A15 wolfram | GFN1-xTB (tight binding) | V/N: 17.7 Å^3/atom; vs observed: volume = 16.42 Å³/atom (diffraction)
Ag9Pt [Pmmm] | PBEsol | V/N: 16.4 Å^3/atom
Ga$_{3}$Ni$_{5}$ [Cmmm] | PET-OMat-S (machine-learned potential) | V/N: 11.9 Å^3/atom; vs observed: volume = 11.92 Å³/atom (diffraction)
Al$_{2}$Pd [Fm$\bar{3}$m], at a pressure of 8 GPa | r²SCAN | V/N: 16.2 Å^3/atom
gallia [Pnma], +1.5% uniaxial deformation along [100] | r2SCAN+D3(BJ) | V/N: 11.4 Å^3/atom; vs observed: unstrained Ga2O3 (C2/m): volume = 10.44 Å³/atom (273 K, diffraction)
InAl3P3Sb [Pmm2], +2% uniaxial strain along [001] | PBEsol | V/N: 23.8 Å^3/atom
In$_{2}$La$_{2}$Ge$_{2}$O [I4/mmm] | HSE06 | V/N: 23.5 Å^3/atom
scandium sesquitelluride [Fddd], at a pressure of 1 GPa | HSE06 | V/N: 29.4 Å^3/atom; vs observed: Sc2Te3 (Fddd) at ambient pressure: volume = 29.41 Å³/atom (298 K, diffraction)
CdSe$_{2}$ [Fm$\bar{3}$m] | PBEsol | V/N: 23.7 Å^3/atom
TlAlPo2 [I4/mcm], +3% biaxial strain in the (001) plane | rSCAN | V/N: 35.7 Å^3/atom
HfRb$_{4}$S$_{4}$ [I$\bar{4}$2m] | HSE06 | V/N: 46.0 Å^3/atom
MoTiSi$_{6}$C$_{8}$ [R3m], at a pressure of 15 GPa | PBEsol | V/N: 10.3 Å^3/atom